{"compound": "Pb2CoSbO6", "space_group": "Fm-3m", "method": "PET-OMat-S (machine-learned potential)", "remark": "without LO-TO splitting", "highest Γ-point phonon frequency [1/cm]": 704}
{"compound": "tetragonal Ru8Si", "space_group": "I4/mmm, No. 139", "method": "MACE-MPA-0 (machine-learned potential)", "remark": "without LO-TO splitting", "highest Γ-point phonon frequency [1/cm]": 217}
{"compound": "rhombohedral Ti2Ru5", "space_group": "R-3m, No. 166", "method": "PET-OMAD-S (machine-learned potential)", "remark": "without LO-TO splitting", "highest Γ-point phonon frequency [1/cm]": 263}
{"compound": "Au4InSb3", "space_group": "Cmmm", "method": "MACE-MPA-0 (machine-learned potential)", "remark": "without LO-TO splitting", "highest Γ-point phonon frequency [1/cm]": 114}
{"compound": "rhombohedral SrTl2MoWO8", "space_group": "R3m, No. 160", "method": "PET-OMAD-S (machine-learned potential)", "remark": "without LO-TO splitting", "highest Γ-point phonon frequency [1/cm]": 933}
{"compound": "cubic K2TiPoO6", "space_group": "Fm-3m, No. 225", "method": "PET-MAD-S 1.6 (machine-learned potential)", "remark": "without LO-TO splitting", "highest Γ-point phonon frequency [1/cm]": 797}
{"compound": "orthorhombic MoW2C", "space_group": "Cmcm, No. 63", "method": "PET-OMat-S (machine-learned potential)", "remark": "without LO-TO splitting", "highest Γ-point phonon frequency [1/cm]": 558}
{"compound": "rhombohedral LaRhH6", "space_group": "R-3m, No. 166", "method": "PBEsol", "remark": "without LO-TO splitting", "highest Γ-point phonon frequency [1/cm]": 1947}
{"compound": "CuAu-ordered Ga2PAs", "system": "+2% biaxial strain in the (001) plane, other dimensions held", "method": "PBEsol", "remark": "without LO-TO splitting", "highest Γ-point phonon frequency [1/cm]": 326}
{"compound": "monoclinic FeCoPtNi", "space_group": "P2/m, No. 10", "method": "PET-OMat-S (machine-learned potential)", "remark": "without LO-TO splitting", "highest Γ-point phonon frequency [1/cm]": 265}
{"compound": "tetragonal MgCu2SnTe4", "space_group": "I-42m, No. 121", "method": "PET-OMat-S+D3(BJ) (machine-learned potential)", "remark": "without LO-TO splitting", "highest Γ-point phonon frequency [1/cm]": 279}
{"compound": "tetragonal PtCuO4", "space_group": "I41md, No. 109", "method": "PET-OMat-S (machine-learned potential)", "remark": "without LO-TO splitting", "highest Γ-point phonon frequency [1/cm]": 686}
{"compound": "monoclinic Ag7Cu", "space_group": "C2/m, No. 12", "method": "EAM (force field)", "remark": "without LO-TO splitting", "highest Γ-point phonon frequency [1/cm]": 182}
{"compound": "tetragonal NaIn3Sb2Te2", "space_group": "P-4m2, No. 115", "method": "PET-MAD-S 1.6 (machine-learned potential)", "remark": "without LO-TO splitting", "highest Γ-point phonon frequency [1/cm]": 193}
{"compound": "Co4NiPd3", "space_group": "R-3m", "method": "PET-OMat-S (machine-learned potential)", "remark": "without LO-TO splitting", "highest Γ-point phonon frequency [1/cm]": 289}
{"compound": "Ba2PVN4", "space_group": "P4mm", "method": "SevenNet-l3i5 (machine-learned potential)", "remark": "without LO-TO splitting", "highest Γ-point phonon frequency [1/cm]": 738}
{"compound": "trigonal TaTi7N4", "space_group": "P3m1, No. 156", "method": "MACE-MPA-0 (machine-learned potential)", "remark": "without LO-TO splitting", "highest Γ-point phonon frequency [1/cm]": 496}
{"compound": "MnSi2", "space_group": "Fm-3m", "method": "PBEsol", "remark": "without LO-TO splitting", "highest Γ-point phonon frequency [1/cm]": 330}
{"compound": "Cd3In", "space_group": "Pm-3m", "system": "+2.4% biaxial strain in the (001) plane, other dimensions held", "method": "SevenNet-l3i5 (machine-learned potential)", "remark": "without LO-TO splitting", "highest Γ-point phonon frequency [1/cm]": 71}
{"compound": "tetragonal MgSc4Co5", "space_group": "P4/mmm, No. 123", "method": "MACE-MPA-0 (machine-learned potential)", "remark": "without LO-TO splitting", "highest Γ-point phonon frequency [1/cm]": 298}
{"compound": "tetragonal CO2", "space_group": "P42/mnm, No. 136", "system": "at 6 GPa", "method": "rVV10", "remark": "without LO-TO splitting", "highest Γ-point phonon frequency [1/cm]": 2321, "experiment": "CO2 (alpha-CO2 (cubic), Pa-3): highest zone-centre phonon 2344 cm⁻¹ (film, 65 K, infrared transmission spectroscopy)"}
{"compound": "orthorhombic C8O4Te2", "space_group": "Pnnm, No. 58", "system": "+2% biaxial strain in the (001) plane", "method": "rVV10", "remark": "without LO-TO splitting", "highest Γ-point phonon frequency [1/cm]": 1734}
{"compound": "monoclinic Y4PSe2S", "space_group": "P2/m, No. 10", "method": "MACE-MPA-0 (machine-learned potential)", "remark": "without LO-TO splitting", "highest Γ-point phonon frequency [1/cm]": 305}
{"compound": "tetragonal WMnAs", "space_group": "P4/nmm, No. 129", "method": "PET-OMat-S (machine-learned potential)", "remark": "not the ground state; without LO-TO splitting", "highest Γ-point phonon frequency [1/cm]": 239}